DFT results

| crystal | space group | system | functional | remark | result | measured |
|---|---|---|---|---|---|---|
| Mg5Zn2O7 | C2/m, No. 12 | - | SevenNet-0 (machine-learned potential) | - | atomic volume 10 Å³/atom | - |
| Ge2Si | I-4m2, No. 119 | ε_biax = +2% in the (110) plane, all other strains zero | GLLB-SC | - | average electron effective mass 0.27 m₀ | - |
| TaO2F | P4/mmm, No. 123 | uniaxial [110] strain of -0.75% | GGA-PBEsol | - | lattice parameter a 3.858 Å; unit cell dimension c 4.063 Å; theoretical density 6.369 g/cm³; mean nearest-neighbour distance 1.955 Å; shortest bond length from O to its first coordination sphere 1.929 Å; maximum first-shell bond length around oxygen 1.929 Å | - |
| AgMoO3 | Pm-3m | - | r²SCAN | doubtful | electronic density of states near the Fermi level (within about 0.2 eV) 0.235 states/eV per atom | - |
| PtTe2 | P-3m1, No. 164 | ε_biax = -1.5% in the (10-10) plane, all other strains zero | MACE-MPA-0 (machine-learned potential) | - | softest optical mode frequency at q = 0 (negative if unstable) 100.0 1/cm | - |
| SnGe3Se4 | Pm, No. 6 | ε_biax = +3% in the (001) plane, all other strains zero | LDA | - | computed minimum vertical band gap 0.800 eV | - |
| MgCdHF3 | Cmcm, No. 63 | - | optB88-vdW | - | average electron effective mass 0.99 m₀ | - |
| In2Hf2O7 | C2/m | +1.5% shear strain between [010] and [100] | GGA-PBE | doubtful: the cell may not be fully relaxed | strain energy Es 0.366 meV/atom; shearing stress (τ) 0.499 GPa | - |
| zinc-blende ZnS | F-43m, No. 216 | (111)-plane biaxial strain: -2% | GW (G0W0 from LDA) | - | computed minimum vertical band gap 3.206 eV | unstrained ZnS (zincblende, F-43m): band gap 3.66 eV (300 K) |
| In2Si2O7 | C2/m | - | mBJ | - | computed minimum vertical band gap 4.808 eV | - |
| HgZn2O3 | R3, No. 146 | - | SevenNet-0+D3(BJ) (machine-learned potential) | without LO-TO splitting | highest phonon wavenumber at q = 0 (without LO–TO splitting) 518 1/cm | - |
| TiVO4 | I-4m2, No. 119 | ε_biax = +2.4% in the (110) plane, all other strains zero | GGA-PBEsol | - | mean nearest-neighbour distance 1.939 Å; shortest bond length from V to its first coordination sphere 1.933 Å; maximum first-shell bond length around vanadium 1.943 Å | - |
| Cs4Cr2S5 | Cm | - | optB88-vdW | - | total magnetic moment per atom 0.5 μB per atom | - |
| NaBaCeAsO6 | F-43m, No. 216 | (001)-plane biaxial strain: -3% | HSE | - | computed bandgap 4.0 eV | - |
| V5CN4 | I4/m, No. 87 | - | GGA-PBE | - | theoretical density 6.102 g/cm³; mean nearest-neighbour distance 2.020 Å; lattice parameter a 6.533 Å; unit cell dimension c 4.116 Å; ⟨dNN⟩ (V site, 6-fold coordination) 2.065 Å | - |
| fluorite-type PtGa2 | Fm-3m | - | GGA-PBE | - | atomic volume 18 Å³/atom | volume 17.21 Å³/atom (diffraction) |
| HfMoP2 | Imm2, No. 44 | uniaxial [001] strain of -2.4% | LDA (VWN) | - | average Fermi velocity 3.050 10⁵ m/s | - |
| SnGeSi | C2/m, No. 12 | - | SevenNet-l3i5 (machine-learned potential) | - | atomic volume 26 Å³/atom | - |
| In4GaP5 | Imm2, No. 44 | uniaxial [001] strain of -2.4% | HSE06@PBE | - | computed bandgap 1.4 eV | unstrained Ga0.2In0.8P (alloy, F-43m): band gap 1.54 eV (single crystal, 300 K, direct, absorption) |
| ZrSnSe4 | P2/m, No. 10 | - | LDA | - | ΔHf -0.8 eV/atom | - |
| NbIrGe | Pnma, No. 62 | - | MACE-MPA-0 (machine-learned potential) | - | atomic volume 16 Å³/atom | volume 15.52 Å³/atom (diffraction) |
| Ru4N3 | I4/mmm, No. 139 | - | GGA-PBEsol | - | ΔHf 0.5 eV/atom | - |
| TlSe | P63/mmc | started as wurtzite | MS2 | - | electronic density of states near the Fermi level (within about 0.2 eV) 0.509 states/eV per atom; average Fermi velocity 5.585 10⁵ m/s | - |
| HfSiS | P4/nmm, No. 129 | - | PBE+D3(BJ) | - | atomic volume 16 Å³/atom | volume 16.52 Å³/atom (diffraction) |
| NaCl-type ScS | - | (111)-plane biaxial strain: +4.5% | GGA-PBE | - | lattice parameter a 5.307 Å; theoretical density 3.440 g/cm³; mean nearest-neighbour distance 2.654 Å; shortest bond length from Sc to its first coordination sphere 2.654 Å; maximum first-shell bond length around scandium 2.654 Å; ε⊥ (normal to the (111) plane) -4.349 % | unstrained ScS (Fm-3m): density 3.59 g/cm³ (pycnometry); unstrained ScS (NaCl type, Fm-3m): a = 5.165 Å |
| Sr2MgWO6 | I4/m, No. 87 | ε_biax = -3.6% in the (001) plane, all other strains zero | LDA | doubtful | hole eff. mass (directional harmonic avg.) 2.227 m₀ | - |
| Ba2SrTi3O9 | Cmmm, No. 65 | - | AM05 | doubtful | hole eff. mass (directional harmonic avg.) 1.116 m₀ | - |
| YBiO4 | I4_1/amd, No. 141 | - | GGA-PBE | - | polycrystalline shear modulus in the Voigt-Reuss-Hill approximation 22.47 GPa; Hill-averaged Young's modulus 63.02 GPa; stiffness matrix element C11 169.4 GPa; stiffness matrix element C12 45.69 GPa; stiffness matrix element C13 79.52 GPa | - |
| Mg4HfTiO8 | P222_1, No. 17 | - | TPSS | doubtful: it includes the strain energy of another functional's geometry | ΔHf -3.0 eV/atom | - |
| dhcp Ag | - | relaxed from P63/mmc | LDA | doubtful | average Fermi velocity 13.73 10⁵ m/s; total energy with respect to the face-centered cubic phase 1.42 meV/atom | - |
| Sn3ZrS4Se4 | P-3m1, No. 164 | - | PET-OMAD-S+D3(BJ) (machine-learned potential) | - | ΔHf -0.7 eV/atom | - |
| beta-Ga2O3 | C2/m | -1% biaxial strain in the (100) plane | GGA-PBEsol | - | atomic volume 11 Å³/atom | unstrained Ga2O3 (C2/m): volume 10.44 Å³/atom (273 K, diffraction) |